Computed values

PET-MAD-S 1.6 (machine-learned potential) gives InAl4P2As3 (Imm2) a mean atomic volume of 22.9 A^3/atom.
r2SCAN+D3(BJ) predicts that Al3B5N8 (P-6m2) (pressurized to 6 GPa) has a mean atomic volume of 9.9 A^3/atom.
r2SCAN meta-GGA gives TlSbSeTe (R3m) a mean atomic volume of 31.6 A^3/atom.
rev-vdW-DF2 gives Hf3SeTe5 (P3m1) a mean atomic volume of 29.0 A^3/atom.
DFT-LDA predicts that B2 ScRh (Pm-3m) has a mean atomic volume of 15.7 A^3/atom. Experimentally, ScRh (Pm-3m) has a volume of 16.45 Å³/atom (diffraction).
r2SCAN+rVV10 predicts that Mn2Ag5Ga (Pbam) (remark: not the ground state) has a mean atomic volume of 16.5 A^3/atom.
r2SCAN meta-GGA gives V2MoPb (Ama2) a mean atomic volume of 16.1 A^3/atom.
MACE-MPA-0 (machine-learned potential) gives In2WBr6 (Fm-3m) a mean atomic volume of 32.2 A^3/atom.